First-principles data

DFT-HSE06 gives a neutral Y-on-Sc antisite (site 1 of 2) in Y3Sc4N7 [R-3m] (42-atom cell) a computed widest gap in the density of states around EF of 0.893 eV and a computed energy of the lowest unoccupied state relative to the highest occupied state of 0.893 eV.
DFT-PBEsol predicts that monoclinic Ca₄PrB₃O₁₀ [Cm] has a unit cell dimension a of 8.071 Å, a lattice constant b of 16.00 Å and a lattice parameter c of 3.566 Å. In experiments on it, a = 8.135, b = 16.067, c = 3.602 Å (295 K, powder XRD, on the paper's own axes).
PBEsol+DMFT predicts that ZrTiSn [P4/nmm] has a computed band gap Eg of 0.00 eV.
DFT-PBEsol predicts that rhombohedral V₂Pd₂C [R3̄m] has a density of states N(E) averaged over approximately EF ± 0.2 eV of 1.003 states/eV per atom, a modulus of rigidity (Hill average) of 83.13 GPa, a Hill-averaged Young's modulus of 220.9 GPa, an elastic constant C11 of 325.2 GPa, an elastic constant C12 of 153.3 GPa and an elastic constant C13 of 149.9 GPa.
DFT-PBEsol predicts that a neutral Nb-site vacancy in tetragonal TiNb₂Sb [P4₂/mmc] (32-atom host supercell) has a density of states N(E) averaged over approximately EF ± 0.4 eV of 1.038 states/eV per atom.
DFT-r2SCAN gives a neutral S-site vacancy (site 1 of 3) in monoclinic Mg₂Pb₃S₃Se₂ [Cm] (30-atom host supercell) a mean outward NN displacement Δr around the defect of 0.029 Å and a max. displacement of host atoms of 0.285 Å.
DFT-r2SCAN gives Ge replacing In in cubic Y₆In₂N [Fm3̄m] (1 of 8 replaced) (remark: doubtful) a ΔE_sub of 0.24 eV.
HSE12s predicts that rhombohedral VMo₆(101̄1) [R3̄m] (7.5 Å thick layer) (remark: doubtful: it includes the strain energy of another functional's geometry) has a surface energy σ of 3.61 J/m².